DFT results

crystal, symmetry, measured, theory, volume [Å³ per atom]
CaFe2O4-type strontium yttrium oxide, -, volume 14.58 Å³/atom (diffraction), HSE06, 14.6
Ca3HgO4, "Pmmn, orthorhombic", -, r2SCAN+rVV10, 16.2
CeCdIn, "P-3m1, trigonal", -, r2SCAN, 27.5
SrTe3O8, P42/m, "volume 13.15 Å³/atom (295 K, diffraction)", r2SCAN+rVV10, 13.1
CdIn2GeN4, "Pmn21, orthorhombic", -, r2SCAN+rVV10, 14.2
Cs6Hg4Cd, "P63mc, hexagonal", -, r2SCAN+rVV10, 50.9
Sc4C2S, "Cmcm, orthorhombic", -, r2SCAN, 15.5
ZnFeRhO4, "Imma, orthorhombic", -, r2SCAN+U, 10.9